First-principles data

formula & space group & system & method & remark & result & experimental value \\
\hline
(001) Ni$_2$Fe$_3$ surface & Pmna & thickness t = 11.3 Å & HSE & - & work function 4.4 eV & - \\
PuRh3 & Pm-3m & (111) surface, 11.4 Å film & HSE & - & theoretical electronic band gap 0.0 eV & bulk PuRh3 (AuCu3 type, Pm-3m): band gap = 0 eV (metallic, no gap) \\
NiAg2Al3 & P-6m2 & neutral Ni vacancy, 24-atom cell, from the pure elements & r²SCAN & - & ΔE$_f$ 1.2 eV & - \\
TlRbI$_2$ & R$\bar{3}$m & Pb-for-Tl substitution (PbTl), site fraction 1/7 & GGA-PBEsol & doubtful: the moment doesn't fit the electron count, so bands are partly filled on this k-mesh & total magnetization of the cell 0.750 μB; largest atomic spin magnetic moment 0.277 μB & - \\
Ga$_3$AlAuCu$_3$Zr$_4$ & R3m & - & MACE-MPA-0 (machine-learned potential) & - & B$_0$ 99 GPa & - \\
Pt2Pd2Ni5 & C2/m & (100) surface, 5.2 Å film & N12 & doubtful: it includes the strain energy of another functional's geometry & surface energy σ 2.1 J m-2 & - \\
Ag$_2$BaSiSe$_2$Te$_2$ & C2 & neutral Si monovacancy (VSi), 32-atom supercell, referenced to the pure elements & HSE & doubtful: it includes the strain energy of another functional's geometry & ΔE$_f$ 2.4 eV & - \\
MnPtCu2 & I4/mmm & Ga substituting for Cu, 10% Ga & r²SCAN & - & lattice parameter a 3.756 Å; cell parameter along the c axis 7.570 Å; avg. dopant–NN distance (12 neighbors) 2.682 Å; relative change in volume per atom 0.868 % & - \\
Au5Sn & R32 & Pb substituting for Au (next to 9 Au and 3 Sn), 1 in 20 & SG4 & doubtful: it includes the strain energy of another functional's geometry & substitution energy 0.7 eV & - \\
Ga$_2$PdY$_2$ & C2/m & Zn-for-Ga substitution (ZnGa) (4-fold site), with 25% zinc & r²SCAN & - & density of states within about 0.4 eV of the Fermi energy 0.664 states/eV per atom & - \\
Al$_4$Bi$_2$O$_9$ & Pbam & As-for-O substitution (AsO) (site 3 of 4), site fraction 1/18 & HSE & - & theoretical largest E$_g$ near the Fermi energy 1.452 eV; theoretical E$_{LUMO}$ − E$_{HOMO}$ 1.452 eV; total magnetization of the cell 1 μB; largest atomic spin magnetic moment 0.428 μB & - \\
GaZr$_2$Sb$_3$ & P$\bar{4}$m2 & Nb-for-Zr substitution (NbZr), site fraction 1/8 & r²SCAN & - & substitution energy 1.1 eV & - \\
CuCNS & P63mc & Rh substituting for Cu, 5.56% Rh & GGA-PBEsol & doubtful: the moment doesn't fit the electron count, so bands are partly filled on this k-mesh & theoretical largest E$_g$ near the Fermi energy 1.291 eV; theoretical E$_{LUMO}$ − E$_{HOMO}$ 0.000 eV & undoped CuCNS (P63mc): band gap = 3.6 eV \\
(010) RhScGe surface & Pnma & thickness t = 6.2 Å & r²SCAN & - & density of states within about 0.2 eV of the Fermi energy 0.534 states/eV per atom & - \\
Au$_2$Ho & I4/mmm & - & r²SCAN & - & net spin moment 1.2 μ_B/atom & - \\
(110) Pd$_3$ZrSc$_2$ surface & P4/mmm & thickness t = 6.8 Å & GGA-PBEsol & - & theoretical electronic band gap 0.0 eV & - \\
AlScY$_6$N$_8$ & R$\bar{3}$m & - & HSE & - & theoretical largest E$_g$ near the Fermi energy 1.133 eV; theoretical E$_{LUMO}$ − E$_{HOMO}$ 1.133 eV & - \\
Sn$_4$In$_2$PdSr$_2$ & I4/mmm & - & r²SCAN & - & atomic volume 27 Å³ per atom & - \\
(10$\bar{1}$0) HfSc$_2$Mg surface & R$\bar{3}$m & thickness t = 3.7 Å & r²SCAN & doubtful: a label or description may not fit the structure that was computed & surface energy σ 1.3 J m-2 & - \\
Co$_2$Fe$_2$Mn & P3m1 & Ga-for-Fe substitution (GaFe) (next to 9 Fe and 3 Mn), with 25% gallium & rev-vdW-DF2 & - & density of states within about 0.4 eV of the Fermi energy 1.533 states/eV per atom; spin polarisation of the electronic states near the Fermi level -25.84 %; total magnetization of the cell 18.68 μB; largest atomic spin magnetic moment 2.925 μB & - \\
Ti$_2$Pb$_3$SrO$_8$ & Amm2 & - & GGA-PBEsol & - & atomic volume 14 Å³ per atom & - \\
Ti3WCu2 & P4/mmm & Pd substituting for Cu, 12.5% Pd & r2SCAN+SOC & - & density of states within about 0.4 eV of the Fermi energy 1.058 states/eV per atom & - \\
ReMo$_2$WSe$_8$ & Pm & two-dimensional crystal, number of layers: 2 & HSE06+D3(BJ) & - & work function 3.9 eV & - \\
Li$_2$RbCsSe$_2$ & P4mm & neutral Se monovacancy (VSe) (site 2 of 2), calculated in a cell of 48 atoms & HSE & - & theoretical largest E$_g$ near the Fermi energy 2.156 eV; theoretical E$_{LUMO}$ − E$_{HOMO}$ 1.172 eV & - \\
H4MnPO5F & P-1 & neutral H vacancy (site 4 of 4), 24-atom cell, from the pure elements & HSE & doubtful: it includes the strain energy of another functional's geometry & ΔE$_f$ 1.9 eV & - \\
orthorhombic silicon disulfide & - & - & HSE06+D3(BJ) & - & theoretical largest E$_g$ near the Fermi energy 3.841 eV; theoretical E$_{LUMO}$ − E$_{HOMO}$ 3.841 eV & - \\
Sn$_4$Ni$_3$IrSr$_2$ & P$\bar{4}$m2 & Co-for-Ni substitution (CoNi) (4-fold site), site fraction 1/12 & BEEF-vdW & doubtful: it includes the strain energy of another functional's geometry & substitution energy 0.5 eV & - \\
LiLa2FeO6 & R-3 & Ti substituting for La, 1 in 8 & GGA-PBEsol & not the ground state & substitution energy 1.9 eV & - \\
CuRa$_2$PoO$_6$ & Fm$\bar{3}$m & neutral Cu monovacancy (VCu), 40-atom supercell, referenced to the pure elements & HSE & doubtful: it includes the strain energy of another functional's geometry & ΔE$_f$ 3.0 eV & - \\
Zn$_3$Cd$_2$S$_3$Se$_2$ & Imm2 & - & PET-OMAD-S+D3(BJ) (machine-learned potential) & - & atomic volume 22 Å³ per atom & - \\
(110) SnPdScLi surface & F$\bar{4}$3m & thickness t = 4.6 Å & r2SCAN+D3(BJ) & - & ionization potential (IP) 2.9 eV & - \\
(010) Zn$_3$CuAg$_2$ surface & Cmmm & thickness t = 19.0 Å & WC & - & density of states within about 0.2 eV of the Fermi energy 0.260 states/eV per atom & - \\